{"formula": "monoclinic PdHgP₄", "sg": "Pc", "xc": "r2SCAN meta-GGA", "calculated minimum direct energy gap [eV]": 0.740}
{"formula": "SiO2", "sg": "P6222", "case": "+2% uniaxial strain along [0001]", "xc": "DFT-LDA", "calculated minimum direct energy gap [eV]": 5.580, "observed": "unstrained SiO2 (P42/mnm): optical gap = 8.75 eV (single crystal, 290 K, optical absorption threshold)"}
{"formula": "rhombohedral LaC₃O₆H₃", "sg": "R3m", "xc": "r2SCAN meta-GGA", "calculated minimum direct energy gap [eV]": 4.644}
{"formula": "cubic germanium(II) selenide", "xc": "LDA+SOC", "remark": "doubtful: the gap is so narrow that the bands may be crossed or inverted", "calculated minimum direct energy gap [eV]": 0.107, "observed": "GeSe (Pnma): smallest direct gap = 1.15 eV (single crystal, room-temperature absorption)"}
{"formula": "rhombohedral Y₂Ga₅N₇", "sg": "R-3m", "xc": "r2SCAN meta-GGA", "calculated minimum direct energy gap [eV]": 1.704}
{"formula": "tetragonal Sr₂MgPb₂O₇", "sg": "P-42₁m", "xc": "HSE03", "calculated minimum direct energy gap [eV]": 2.608}
{"formula": "4H-carborundum", "case": "shear strain of +3.6% between the [11-20] and [1-100] directions", "xc": "HSE06@PBE", "calculated minimum direct energy gap [eV]": 4.275, "observed": "unstrained SiC (3C, F-43m): smallest direct gap = 6.0 eV (298 K)"}
{"formula": "rhombohedral ordered In₀.₂Al₀.₈P", "sg": "R3m", "xc": "SCAN", "calculated minimum direct energy gap [eV]": 2.470}